Computed values

When rhombohedral Ag3Na3As2 (#166) (+3.6% uniaxial strain along [1-100]) is calculated with PBEsol, the theoretical smallest valence-to-conduction band gap at the same k-point is 0.388 eV. When orthorhombic Ti2ZrBa3O9 (#38) (+1% biaxial strain in the (001) plane, other dimensions held) is calculated with HSE06, the theoretical smallest valence-to-conduction band gap at the same k-point is 3.729 eV. We ran optB88-vdW on RbBaHgBi (F-43m) and found that its theoretical smallest valence-to-conduction band gap at the same k-point is 0.997 eV. We ran AK13 on triclinic C10H12As2O8S2 (#2) and found that its theoretical smallest valence-to-conduction band gap at the same k-point is 1.454 eV. When ilmenite-type AgSbO3 is calculated with HSE06, the theoretical smallest valence-to-conduction band gap at the same k-point is 1.787 eV. Measurements on AgSbO3 (Fd-3m) find a band gap of 2.3 eV (powder, spectroscopic ellipsometry). When rhombohedral Bi2CdS4 (#166) is calculated with N12-SX, the theoretical smallest valence-to-conduction band gap at the same k-point is 1.692 eV. We ran r2SCAN on rhombohedral Zn3Hg3CdTe7 (#160) (+1.2% biaxial strain in the (0001) plane) and found that its theoretical smallest valence-to-conduction band gap at the same k-point is 0.310 eV. When InGa4P4Sb (Imm2) (-1% biaxial strain in the (001) plane) is calculated with HSE06, the theoretical smallest valence-to-conduction band gap at the same k-point is 0.887 eV, the elastic strain energy is 1.907 meV atom⁻¹ and the average in-plane stress (σ_xx + σ_yy)/2 (tensile > 0) is -1.286 GPa. When C4SeS5 (Pc) (at 2 GPa) is calculated with r2SCAN+D3(BJ)-ATM+SOC, the theoretical smallest valence-to-conduction band gap at the same k-point is 1.059 eV. When monoclinic Sc2SrBaF10 (#5) is calculated with optB88-vdW, the theoretical smallest valence-to-conduction band gap at the same k-point is 6.484 eV. We ran SG4 on monoclinic C4Cl2F6Te (#15) and found that its theoretical smallest valence-to-conduction band gap at the same k-point is 2.961 eV. We ran GW (G0W0@r2SCAN) on monoclinic SnO2 (#12) and found that its theoretical smallest valence-to-conduction band gap at the same k-point is 3.356 eV. As measured, SnO2 (P42/mnm) has a band gap of 3.6 eV (300 K, optical). When monoclinic C8H18As2O4 (#12) (at 1 GPa) is calculated with r2SCAN+D4, the theoretical smallest valence-to-conduction band gap at the same k-point is 4.662 eV. When monoclinic GeAsS3 (#12) is calculated with evGW0@r2SCAN, the theoretical smallest valence-to-conduction band gap at the same k-point is 2.629 eV and the median optical transition energy E_med is 5.178 eV. When trigonal ZnInCsF6 (#149) is calculated with DD-r2SCANH, the theoretical smallest valence-to-conduction band gap at the same k-point is 10.44 eV. When tetragonal MoW3O12 (#107) (+2.4% uniaxial strain along [100], other dimensions held) is calculated with HSE06, the theoretical smallest valence-to-conduction band gap at the same k-point is 1.420 eV, the median optical transition energy E_med is 6.283 eV, the elastic strain energy is 12.88 meV atom⁻¹ and the uniaxial tensile stress (negative in compression) is 12.44 GPa. We ran PBE0 on monoclinic BiLuO4 (#14) and found that its theoretical smallest valence-to-conduction band gap at the same k-point is 3.168 eV. When monoclinic C4H3N3 (#7) (+4.5% uniaxial strain along [001]) is calculated with N12, the theoretical smallest valence-to-conduction band gap at the same k-point is 4.455 eV. We ran r2SCAN on triclinic CdAg2Br2I2 (#1) and found that its theoretical smallest valence-to-conduction band gap at the same k-point is 2.217 eV. We ran evGW0@r2SCAN on triclinic C2ClNO (#2) and found that its theoretical smallest valence-to-conduction band gap at the same k-point is 7.355 eV. We ran GLLB-SC on rhombohedral Rh3Li2NaS6 (#148) (+0.8% uniaxial strain along [0001]) and found that its theoretical smallest valence-to-conduction band gap at the same k-point is 1.908 eV. When IrBiS (P213) is calculated with r2SCAN+D3(BJ)+SOC, the theoretical smallest valence-to-conduction band gap at the same k-point is 1.143 eV. We ran r2SCAN0 on KGaS2 (C2) and found that its theoretical smallest valence-to-conduction band gap at the same k-point is 5.141 eV. We ran RS-DDH on SrMgBi4O8 (Cm) and found that its theoretical smallest valence-to-conduction band gap at the same k-point is 3.522 eV.